Calculated properties

Q: What does r2SCAN give for arsenic (space group Im-3m)?
A: The volume is 18.8 Å³/atom.
Measurements on As (R-3m) find a volume of 21.52 Å³/atom (299 K, diffraction).

Task: estimate the PBEsol result for La3LiSe4 (space group Pm-3m).
Answer: volume 26.6 Å³/atom

Task: estimate the r2SCANh result for Ca2Ge3O8 (space group C2/m).
Answer: volume 11.5 Å³/atom

Q: What does HSE06 give for BiNa3O4 (space group P2/c)?
A: The volume is 13.0 Å³/atom.
Measurements on it find a volume of 13.08 Å³/atom (diffraction).

Q: What does r2SCAN give for rubidium tantalate (space group R3m)?
A: The volume is 13.2 Å³/atom.
When RbTaO3 (C2/m) is measured, the volume is 16.53 Å³/atom (diffraction).

Q: What does r2SCAN+rVV10 give for In4Te (space group I4/m)?
A: The volume is 27.5 Å³/atom.

Task: estimate the r2SCAN+rVV10 result for Cs3NaS2 (space group P21/m).
Answer: volume 33.8 Å³/atom

Task: estimate the r2SCAN result for In3Cu2 (space group P-3m1).
Answer: volume 19.3 Å³/atom